First-principles data

Crystal, Symmetry, Case, Functional, Remark, Result, experiment
O4 Ru1 W1, No. 113, -, DFT-PBEsol, -, volume 10.7 A^3/atom, -
Ca1 Ga2, No. 194, under 1 GPa pressure, DFT-PBEsol, -, "near-Fermi-level density of states (DOS, window half-width ≈ 0.2 eV) 0.122 states/eV per atom", -
Ba2 La1 O6 Ta1, No. 148, (0001) plane strained biaxially by +4.5%, PW91, doubtful, direction-averaged hole mass mh (harmonic mean) 2.705 m0, -
C1 Ga1 Ge1 Nb1, No. 160, -, DFT-PBEsol, -, "near-Fermi-level density of states (DOS, window half-width ≈ 0.2 eV) 0.564 states/eV per atom; mean Fermi velocity ⟨vF⟩ 3.982 10⁵ m/s", -
Cu1 Ga1 Se1 Te1, -, atomically thin sheet, DFT-PBEsol, doubtful, workfunction 5.22 eV, -
Al1 As2 B1, No. 160, -, PBE0@PBE, -, theoretical minimum direct band gap 2.091 eV, -
S3 Sn1 Sr1, No. 194, -, MACE-MPA-0 (machine-learned potential), -, volume 25.5 A^3/atom, -
Al5 As2 C6 Ga5, No. 156, -, MACE-MPA-0 (machine-learned potential), -, volume 14.1 A^3/atom, -
Ge1 Si1, No. 187, (0001) plane strained biaxially by +1.6%, DFT-PBE, -, energy difference ΔE with respect to the unstrained lattice 6.488 meV per atom; mean biaxial stress (tension positive) 2.854 GPa, -
C1 Ge2 Si1, No. 25, -, DFT-PBEsol, -, theoretical band gap Eg 0.00 eV, -
LaMnO3, Pm-3m, at 2 GPa, DFT-PBE, -, volume 11.7 A^3/atom, "LaMnO3 (Pnma) at ambient pressure: volume = 12.24 Å³/atom (298 K, diffraction)"
Cd4 S2 Se1 Te1, No. 156, -, SCAN, -, theoretical minimum direct band gap 0.209 eV, -
O2 Se2 Ta1 V1, No. 65, -, DFT-PBE, doubtful: it includes the strain energy of another functional's geometry, ΔHf -1.48 eV atom⁻¹, -
rhombohedral Ba2BiTaO6, -, (0001) plane strained biaxially by +2%, PET-MAD-S 1.6 (machine-learned potential), -, volume 16.1 A^3/atom, -
Bi1 Li1 O1 S1, No. 129, -, vdW-DF-cx, -, CBM effective mass 0.25 m0, -
Ba4 Co6 O16 W1, No. 119, -, PBE+U, -, max. atomic spin moment ms 2.920 μB, -